DFT results

crystal & symmetry & theory & result & observed \\
\hline
tetragonal NaBaTeF & P4/nmm & hybrid DFT (HSE06) & calculated E$_g$ 3.56 eV & - \\
cubic Rb$_2$SiH$_6$ & Fm-3m & r2SCAN+rVV10 & heat of formation -0.28 eV/atom & - \\
CsK2 & P63/mmc & DFT-PBE & V/N 88.4 Å³ per atom & volume = 87.50 Å³/atom (diffraction) \\
PbI2 & P42/nmc & DFT-PBE & net magnetic moment μ 0.00 Bohr magnetons per atom & - \\
KLiCdS2 & I-4m2 & HSEsol & calculated E$_g$ 2.91 eV & - \\
LiCaP & F-43m & DFT (r2SCAN) & net magnetic moment μ 0.00 Bohr magnetons per atom & - \\
tetragonal TiTaNb & P4/nmm & DFT (r2SCAN) & volumetric mass density 9.97 g/cm³; E$_{compound}$ − E$_{competing}$ phases 49 meV/atom; cohesion energy 6.31 eV/atom; N(E$_F$) 1.52 per eV per atom & - \\
rhombohedral Rb$_3$Cu$_3$Bi$_2$ & R-3m & r2SCAN+rVV10 & net magnetic moment μ 0.00 Bohr magnetons per atom & - \\
rhombohedral ScHBr & R-3m & r2SCAN+rVV10 & net magnetic moment μ 0.00 Bohr magnetons per atom & - \\
tetragonal Sc$_2$Sb & P4/nmm & DFT (r2SCAN) & V/N 23.2 Å³ per atom & volume = 23.09 Å³/atom (293 K, diffraction) \\
monoclinic Li$_4$Ca$_3$O$_2$(BO$_3$)$_2$ & C2/m & DFT (r2SCAN) & volumetric mass density 2.66 g/cm³; E$_{compound}$ − E$_{competing}$ phases 64 meV/atom; cohesion energy 5.51 eV/atom & - \\
Cs3FeO(AsO4) & Ima2 & r2SCAN+U & volumetric mass density 4.35 g/cm³; E$_{compound}$ − E$_{competing}$ phases 158 meV/atom & - \\
orthorhombic PtCuSi & Pnma & DFT (r2SCAN) & incompressibility 154 GPa & - \\
orthorhombic CsRb$_2$Tl$_2$Br$_5$ & Immm & r2SCAN+rVV10 & volumetric mass density 4.64 g/cm³; E$_{compound}$ − E$_{competing}$ phases 32 meV/atom; cohesion energy 3.01 eV/atom & - \\
orthorhombic LiSrScTe$_3$ & Cmcm & r2SCAN+rVV10 & incompressibility 41 GPa & - \\
hexagonal KZnSb & P6$_3$/mmc & the RPA on the volume (on PBEsol's orbitals) & volume in the random-phase approximation 30.65 Å³ per atom & volume = 31.24 Å³/atom (diffraction) \\